{"compound": "InSc3N4", "space_group": "P4/mmm, #123", "method": "HSE06", "calculated maximum bandgap in the neighbourhood of the Fermi energy [eV]": 1.384, "calculated energy separation between the highest filled and lowest empty states [eV]": 1.384}
{"compound": "ZnCdTe2", "space_group": "P3m1, #156", "method": "HSE06@PBE", "calculated maximum bandgap in the neighbourhood of the Fermi energy [eV]": 1.534, "calculated energy separation between the highest filled and lowest empty states [eV]": 1.534}
{"compound": "Zn3CdO4", "space_group": "P3m1, #156", "system": "neutral missing oxygen atom (site 3 of 4), calculated in a cell of 32 atoms", "method": "PBE", "calculated maximum bandgap in the neighbourhood of the Fermi energy [eV]": 0.920, "calculated energy separation between the highest filled and lowest empty states [eV]": 0.920, "observed": "Zn3CdO4 (alloy, P63mc): band gap 2.46 eV (film, near-band-edge luminescence)"}
{"compound": "Hf2ZrBa3O9", "space_group": "P4/mmm, #123", "method": "r²SCAN", "calculated maximum bandgap in the neighbourhood of the Fermi energy [eV]": 3.883, "calculated energy separation between the highest filled and lowest empty states [eV]": 3.883}
{"compound": "Li4H3ZnN3", "space_group": "Imm2, #44", "system": "substitutional carbon impurity at the nitrogen site (site 1 of 2), x_C = 8.33%", "method": "HSE03", "calculated maximum bandgap in the neighbourhood of the Fermi energy [eV]": 1.536, "calculated energy separation between the highest filled and lowest empty states [eV]": 1.078, "total magnetic moment per cell [μ_B]": 1, "maximum spin magnetic moment on a single atom [μ_B]": 0.371}
{"compound": "MgZn2O3", "space_group": "C2/m", "system": "neutral O vacancy (site 2 of 4), 24-atom cell", "method": "HSE06", "calculated maximum bandgap in the neighbourhood of the Fermi energy [eV]": 2.370, "calculated energy separation between the highest filled and lowest empty states [eV]": 2.370, "observed": "MgZn2O3 (alloy, P63mc): band gap 3.99 eV (film, optical transmission)"}
{"compound": "GeSiO4", "space_group": "Pmmm, #47", "method": "PBEsol", "calculated maximum bandgap in the neighbourhood of the Fermi energy [eV]": 2.959, "calculated energy separation between the highest filled and lowest empty states [eV]": 2.959}
{"compound": "Sn3S2Se4", "system": "substitutional bismuth impurity at the tin site (next to 3 S and 3 Se) in a sheet, 1-in-9 replacement", "method": "HSE06", "calculated maximum bandgap in the neighbourhood of the Fermi energy [eV]": 1.062, "calculated energy separation between the highest filled and lowest empty states [eV]": 0.311, "total magnetic moment per cell [μ_B]": 1, "maximum spin magnetic moment on a single atom [μ_B]": 0.159}
{"compound": "KLaTe2", "space_group": "R-3m", "system": "neutral La-on-K antisite, 28-atom cell", "method": "PBE", "calculated maximum bandgap in the neighbourhood of the Fermi energy [eV]": 1.464, "calculated energy separation between the highest filled and lowest empty states [eV]": 0.000}
{"compound": "chalcopyrite CdGeP2", "space_group": "I-42d", "method": "PBEsol", "calculated maximum bandgap in the neighbourhood of the Fermi energy [eV]": 0.800, "calculated energy separation between the highest filled and lowest empty states [eV]": 0.800, "observed": "band gap 1.72 eV (chalcopyrite, 298 K, direct)"}
{"compound": "ZnMgBa4As4", "space_group": "I222, #23", "method": "PBE", "calculated maximum bandgap in the neighbourhood of the Fermi energy [eV]": 0.712, "calculated energy separation between the highest filled and lowest empty states [eV]": 0.712}
{"compound": "Zn5Mg3O8", "space_group": "Pm, #6", "system": "substitutional fluorine impurity at the oxygen site (site 2 of 8), 1-in-16 replacement", "method": "PBEsol", "calculated maximum bandgap in the neighbourhood of the Fermi energy [eV]": 1.391, "calculated energy separation between the highest filled and lowest empty states [eV]": 0.000}
{"compound": "WMoSSe3", "space_group": "P3m1, #156", "method": "GFN1-xTB (tight binding)", "calculated maximum bandgap in the neighbourhood of the Fermi energy [eV]": 0.856, "calculated energy separation between the highest filled and lowest empty states [eV]": 0.856}
{"compound": "Zr3HfO8", "space_group": "I-42m, #121", "system": "neutral interstitial oxygen, calculated in a cell of 24 atoms", "method": "PBEsol0", "calculated maximum bandgap in the neighbourhood of the Fermi energy [eV]": 6.441, "calculated energy separation between the highest filled and lowest empty states [eV]": 6.441}
{"compound": "Cd2Sb2O7", "space_group": "Fd-3m", "method": "HSE06", "calculated maximum bandgap in the neighbourhood of the Fermi energy [eV]": 1.984, "calculated energy separation between the highest filled and lowest empty states [eV]": 1.984}
{"compound": "Al2Ga3N5", "space_group": "R3m, #160", "system": "neutral missing aluminum atom (site 2 of 2), calculated in a cell of 40 atoms", "method": "HSEsol", "remark": "doubtful", "calculated maximum bandgap in the neighbourhood of the Fermi energy [eV]": 1.245, "observed": "Al0.4Ga0.6N (alloy, wurtzite, P63mc): band gap 4.22 eV (film, 295 K, optical transmission)"}
{"compound": "Ga4CdAs4Se", "space_group": "Cm, #8", "system": "neutral gallium on the arsenic site (site 3 of 4), calculated in a cell of 30 atoms", "method": "LAK", "calculated maximum bandgap in the neighbourhood of the Fermi energy [eV]": 0.227, "calculated energy separation between the highest filled and lowest empty states [eV]": 0.000}
{"compound": "Al2GaInO6", "space_group": "Cm, #8", "method": "r²SCAN+D4", "calculated maximum bandgap in the neighbourhood of the Fermi energy [eV]": 3.431, "calculated energy separation between the highest filled and lowest empty states [eV]": 3.431}
{"compound": "GeSi3O8", "space_group": "Cmmm", "system": "neutral O interstitial, 24-atom cell", "method": "PBEsol", "calculated maximum bandgap in the neighbourhood of the Fermi energy [eV]": 3.774, "calculated energy separation between the highest filled and lowest empty states [eV]": 3.774}
{"compound": "ZnHgCdTe3", "space_group": "P3m1, #156", "method": "HSE06@PBE", "calculated maximum bandgap in the neighbourhood of the Fermi energy [eV]": 0.911, "calculated energy separation between the highest filled and lowest empty states [eV]": 0.911}
{"compound": "Sn3TiO8", "space_group": "C222, #21", "method": "PBE", "calculated maximum bandgap in the neighbourhood of the Fermi energy [eV]": 2.421, "calculated energy separation between the highest filled and lowest empty states [eV]": 2.421}
{"compound": "selenium (Se)", "space_group": "P3_121, #152", "method": "r²SCAN+D4", "remark": "doubtful: it relaxed to a cell whose proportions differ from the given one's by over 8%", "calculated maximum bandgap in the neighbourhood of the Fermi energy [eV]": 1.135, "calculated energy separation between the highest filled and lowest empty states [eV]": 1.135, "observed": "band gap 1.8 eV (0 K)"}
{"compound": "BaSrTi2O6", "space_group": "P4mm", "system": "N substituting for O (site 4 of 4), 16.7% N", "method": "TPSS", "calculated maximum bandgap in the neighbourhood of the Fermi energy [eV]": 0.835, "calculated energy separation between the highest filled and lowest empty states [eV]": 0.000, "observed": "Ba0.5Sr0.5TiO3 (alloy, Pm-3m): optical gap 3.05 eV (film, spin-coated at 5500 rpm on Si(100), annealed 850 C, reflectance Tauc plot)"}
{"compound": "GeSi4", "space_group": "Cm, #8", "system": "substitutional bismuth impurity at the germanium site (site 2 of 2), 1-in-6 replacement", "method": "vdW-DF-cx", "calculated maximum bandgap in the neighbourhood of the Fermi energy [eV]": 0.474, "calculated energy separation between the highest filled and lowest empty states [eV]": 0.000, "observed": "Si0.8Ge0.2 (alloy, amorphous): optical gap 1.62 eV (film, hydrogenated (a-Si1-xGex:H), glow discharge)"}